DFT results

compound; space group; system; lab value; theory; refractive index at 589 nm with excitons
zinc gallium oxide; Cmcm, #63; keeping the ZnAl2O4 lattice; unstrained ZnGa2O4 (spinel, Fd-3m): refractive index = 1.936 (single crystal, at 800 nm, ellipsometry); HSE06+BSE; 1.981
Al2GaN3; I-4m2, #119; uniaxial strain ∥ [001]: -4.5%; Al2GaN3 (alloy, P63mc): refractive index = 2.176 (film, in the basal plane, prism coupling at 632.8 nm); HSE06+BSE; 2.307
MgCaTe2; R-3m, #166; biaxially strained by -2.4% in the (0001) plane; -; HSE06+BSE; 3.106
Rb3ClI2; Immm, #71; -; -; HSE06+BSE; 1.841
ordered Cs0.5K0.5Br; R-3m, #166; P = 3 GPa; -; HSE06+BSE; 1.859
ZrBa2GeO6; Fm-3m, #225; -; -; HSE06+BSE; 2.200
cubic BZO; -; shear strain of +1.5% between the [110] and [001] directions; -; HSE06+BSE; 2.260
yttrium oxyselenide; P-3m1, #164; uniaxial strain ∥ [11-20]: -1%; -; HSE06+BSE; 2.404
γ-TeO2; P212121; -; TeO2 (P41212): refractive index = 2.26 (at 633 nm); HSE06+BSE; 2.406
LaScO3; R3c; -; LaScO3 (Pnma): refractive index = 2.15 (film, ellipsometry at 400 nm); G0W0+BSE; 2.146
magnesium selenide; P42/mnm, #136; -; MgSe (phase not stated): refractive index = 2.44 (at 589 nm); HSE06+BSE; 2.340
ordered MgTe0.75S0.25; Cm, #8; -; -; G0W0+BSE; 2.395